Computed values

Crystal; Symmetry; Case; experimental value; Functional; Remark; Result
Ge2SbPO; Cm, No. 8; -2.25% biaxial strain in the (100) plane; -; PBEsol; -; "energy relative to the unstrained cell 8.897 meV/atom; mean in-plane stress, positive in tension -2.993 GPa"
In2Ga5As7; P1; +2.4% biaxial strain in the (100) plane; -; r²SCAN; -; "lattice constant a 4.193 Å; lattice constant b 9.069 Å; lattice constant c 10.27 Å; density 5.205 g/cm³; mean distance to the nearest neighbour 2.494 Å; shortest distance from As to its first shell of neighbours 2.448 Å"
intermetallic MnPtAgPb; P4/nmm, No. 129; -; -; SevenNet-0 (machine-learned potential); -; energy relative to the F-43m order 9.103 meV/atom
neodymium iron cobalt boride Nd2Fe13Co4B2; C2/m, No. 12; -; -; PBE; -; formation energy -0.03 eV/atom
GeSi3C3Sn; P3m1; at 4.5 GPa; -; rev-vdW-DF2; -; change in volume -4.761 %
ordered WS0.75Se1.25; Cm, No. 8; -1.5% biaxial strain in the (100) plane; -; PBE+D3(BJ); -; volume 18.5 Å³/atom
cadmium iodide CdI2; -; 2D form, +1.5% biaxial strain in its plane; -; PBEsol+D3; -; ionization potential 6.17 eV
Ta2O5; Cm; +4.5% shear strain between [010] and [001]; unstrained Ta2O5 (Amm2): band gap = 4.0 eV (powder, diffuse reflectance); HSE06@PBE; -; computed smallest direct gap 5.012 eV
titanium tungsten oxide TiWO5; Amm2, No. 38; -; -; PBE; doubtful: it includes the strain energy of another functional's geometry; formation energy -2.47 eV/atom
orthorhombic NiSi; Pnma, No. 62; +6.75% shear strain between [010] and [100]; -; PET-MAD-S 1.6 (machine-learned potential); -; "energy relative to the unstrained cell 21.51 meV/atom; shear stress 8.573 GPa"
molybdenum aluminum carbide Mo4AlC3; P6_3/mmc, No. 194; +1.5% uniaxial strain along [11-20]; -; r²SCAN; -; "density of states within about 0.4 eV of the Fermi level 0.602 states/eV per atom; energy relative to the unstrained cell 1.945 meV/atom; uniaxial stress, positive in tension 3.544 GPa"
ordered Al0.5Ga1.5O3; Cm, No. 8; -; -; PBEsol; doubtful; "density 5.333 g/cm³; β of the conventional cell 103.6 °"
ordered Ta0.25Nb0.75Co2; R3m, No. 160; -2% biaxial strain in the (0001) plane; -; PET-OMat-S (machine-learned potential); -; volume 12.3 Å³/atom
delta′-Ti2N; -; at 5 GPa; -; PBEsol; -; density of states within about 0.2 eV of the Fermi level 0.419 states/eV per atom
vanadium fluoride VF2; P4_2/mnm, No. 136; -1% biaxial strain in the (001) plane; unstrained VF2 (P42/mnm): volume = 12.44 Å³/atom (diffraction); MACE-MPA-0 (machine-learned potential); -; volume 12.8 Å³/atom
PdAu; R-3m; -1.2% uniaxial strain along [1-100]; -; rev-vdW-DF2; doubtful: the average over energy may be far from the value at the Fermi level itself, and can even change the other way; density of states within about 0.2 eV of the Fermi level 0.668 states/eV per atom
ordered InSb0.5As0.5; I-42m, No. 121; -; -; PBE; -; "density 5.377 g/cm³; mean distance to the nearest neighbour 2.736 Å; lattice constant a 6.417 Å; lattice constant c 25.58 Å"
Co2Ni3Cu3; P4mm; -1% biaxial strain in the (110) plane; -; SevenNet-0 (machine-learned potential); -; "energy relative to the unstrained cell 1.129 meV/atom; mean in-plane stress, positive in tension -1.646 GPa"
manganese silicide MnSi2; I4/mmm, No. 139; -; -; SevenNet-l3i5 (machine-learned potential); doubtful: it relaxed to a cell whose proportions differ from the given one's by over 8%; volume 11.9 Å³/atom
Li4CoZnIn2; R3m; -; -; MACE-MPA-0 (machine-learned potential); -; "shear modulus (Hill average) 30.21 GPa; Young's modulus (Hill average) 74.45 GPa; elastic constant C11 98.01 GPa; elastic constant C12 25.38 GPa; elastic constant C13 15.82 GPa; elastic constant C33 106.8 GPa"
AlB2-type TaB2; P6/mmm, No. 191; -; -; PET-OMat-S (machine-learned potential); without LO-TO splitting; highest zone-center phonon 776 cm-1
intermetallic V6CoNi; Pm-3, No. 200; +1% uniaxial strain along [001]; -; PET-OMat-S (machine-learned potential); -; volume 12.7 Å³/atom
α-CaF2; -; -; smallest direct gap = 11.7 eV (fluorite, single crystal, Γ15-Γ1 interband transition, above exciton peak, reflection spectra); GW (G₀W₀@PBE); -; computed smallest direct gap 10.72 eV
ordered Zr0.25Ti0.75Si; Pm, No. 6; -0.5% biaxial strain in the (001) plane; -; r²SCAN; -; "density of states within about 0.2 eV of the Fermi level 0.280 states/eV per atom; energy relative to the unstrained cell 0.867 meV/atom; mean in-plane stress, positive in tension -1.519 GPa"